- β-CdTeO3 in Pnma: r2SCAN+D4 mean atomic volume 14.8 Å^3/atom; vs experiment: volume 14.95 Å³/atom (293 K, diffraction)
- kagome Fe3Sn2 in R-3m: r2SCAN+D4 mean atomic volume 16.2 Å^3/atom
- α-Nb2C in Pnma: rVV10 mean atomic volume 14.4 Å^3/atom
- kesterite-type Cu2ZnGeS4: revPBE+D3 mean atomic volume 18.1 Å^3/atom
- half-Heusler TiCoSb in F-43m: revPBE+D3 mean atomic volume 16.1 Å^3/atom
- Cs2MgGe3Se8 in P212121: BEEF-vdW mean atomic volume 35.1 Å^3/atom; vs experiment: volume 30.95 Å³/atom (293 K, diffraction)
- rock-salt RbBr: B3LYP mean atomic volume 44.2 Å^3/atom; vs experiment: volume 40.65 Å³/atom (diffraction)
- antifluorite K2S: vdW-DF2 mean atomic volume 35.1 Å^3/atom; vs experiment: volume 33.65 Å³/atom (diffraction)
- La3Te4 (lanthanum telluride) in I-43d: BLYP mean atomic volume 35.1 Å^3/atom; vs experiment: volume 31.79 Å³/atom (diffraction)
- rutile-type NiF2: BLYP mean atomic volume 11.8 Å^3/atom; vs experiment: volume 11.12 Å³/atom (diffraction)
- half-Heusler HfPdSn: r²SCAN mean atomic volume 21.1 Å^3/atom; vs experiment: volume 20.83 Å³/atom (diffraction)
- ferroselite (FeSe2): PBE mean atomic volume 16.6 Å^3/atom; vs experiment: volume 16.58 Å³/atom (diffraction)
- vacancy-ordered double perovskite Cs2TeBr6: vdW-DF2 mean atomic volume 39.6 Å^3/atom; vs experiment: volume 35.71 Å³/atom (diffraction)
- HoPO4 in I41/amd: r²SCAN mean atomic volume 11.8 Å^3/atom; vs experiment: volume 11.86 Å³/atom (diffraction)
- tetragonal Pt2Si: revPBE+D3 mean atomic volume 15.0 Å^3/atom; vs experiment: volume 15.49 Å³/atom (diffraction)
- TaCl5 (tantalum chloride) in C2/m: revPBE (remark: it relaxed far from the starting structure) mean atomic volume 51.5 Å^3/atom; vs experiment: volume 26.38 Å³/atom (193 K, diffraction)
- BiCuOSe in P4/nmm: vdW-DF3-opt2 mean atomic volume 17.4 Å^3/atom
- NbMn2 Laves phase: r²SCAN mean atomic volume 14.7 Å^3/atom
- SrCrO4 (strontium chromium oxide) in P2_1/c: r²SCAN mean atomic volume 14.3 Å^3/atom; vs experiment: volume 14.26 Å³/atom (diffraction)
- SrO2 (strontium oxide) in I4/mmm: BLYP mean atomic volume 15.0 Å^3/atom; vs experiment: volume 13.76 Å³/atom (diffraction)
- Rb2Zn3(SeO3)4 in P21/c: revPBE mean atomic volume 20.6 Å^3/atom; vs experiment: volume 17.32 Å³/atom (293 K, diffraction)
- MgO (magnesium oxide): AM05 mean atomic volume 9.4 Å^3/atom; vs experiment: volume 9.33 Å³/atom (diffraction)
- Ru2VGe (ruthenium vanadium germanide) in Fm-3m: r2SCAN0 mean atomic volume 13.1 Å^3/atom
- Hg2SO4 in P2/c: PBE mean atomic volume 18.5 Å^3/atom; vs experiment: volume 16.59 Å³/atom (295 K, diffraction)